DFT results

At the DFT-PBE level, orthorhombic calcium metagermanate perovskite shows a calculated VBM–CBM gap of 2.00 eV. According to DFT-PBEsol, CoNiSi₂ (Pmm2) (ε_[001] = -0.5%, uniaxial) has an a-axis length of 2.870 Å, a b of 3.295 Å, a length of lattice vector c of 4.682 Å, a D_calc of 6.517 g/cm3, an average nearest-neighbor distance ⟨dNN⟩ of 2.333 Å and a minimum first-shell distance around Co of 2.326 Å. At the SevenNet-0 (machine-learned potential) level, YBa2Cu3O7 (Pmmm) shows an atomic volume of 13.7 Å3/atom. Experiment gives it a volume of 13.33 Å³/atom (diffraction). According to BLYP, cubic PZO (Pm-3m) has a lowest zone-center optical phonon frequency (negative if imaginary) of -115.0 1/cm. At the PET-OMAD-S (machine-learned potential) level, Ba5Ge3H (I4/mcm) shows a second-order elastic constant C44 of 10.72 GPa, a Poisson's ratio νH in the Hill approximation of 0.312, a longitudinal wave velocity of the polycrystalline aggregate of 2.719 km s⁻¹, a S-wave velocity of the polycrystalline material of 1.421 km s⁻¹ and a Debye characteristic temperature from elastic data of 148.9 K. According to PET-OMAD-S (machine-learned potential), ordered Cd₀.₅Zn₀.₅S (P3m1) has an atomic volume of 21.9 Å3/atom. According to PBE+D3(BJ), TiCl2 (P-3m1) (at 1.5 GPa) has an atomic volume of 18.2 Å3/atom. At the DFT-PBEsol level, a 2D form of HfSnSe₄ (in-plane εxx = εyy = +1%) shows a strain energy of 1.819 meV atom⁻¹ and a mean in-plane 2D stress (positive = tensile) of 0.757 N/m. According to DFT-PBEsol, hexagonal close-packed zirconium (-2.4% isotropic strain within the (0001) plane) has an a-axis length of 3.108 Å, a length of lattice vector c of 5.238 Å, a D_calc of 6.913 g/cm3, an average nearest-neighbor distance ⟨dNN⟩ of 3.108 Å, a minimum first-shell distance around Zr of 3.108 Å and a d_max from Zr to its first coordination shell of 3.175 Å. Measurements on unstrained Zr (hexagonal, P63/mmc) find a = 3.23 Å and a density of 6.49 g/cm³. According to DFT-PBEsol, ordered Ge₀.₅Si₀.₅O₂ (P-42₁m) (ε_biax = +2% in the (001) plane, all other strains zero) has an average electron effective mass of 0.32 m0. At the DFT-PBEsol level, HfVO₄ (Cmmm) (+1.5% isotropic strain within the (001) plane) shows a d_max from V to its first coordination shell of 1.958 Å and a (001) out-of-plane strain of -1.190 %. At the WC level, Ni₄CdGe (P-6m2) shows a N(E) within ~0.2 eV of EF of 0.681 states/eV per atom.